WMoS2Se2 (P-6m2), -0.75% uniaxial strain along [1-100] by PBE+D3(BJ) -> calculated smallest direct gap 1.197 eV; vs observed: WMoS2Se2 (alloy, P63/mmc): optical gap 1.74 eV (nanostructure, UV-Vis absorbance)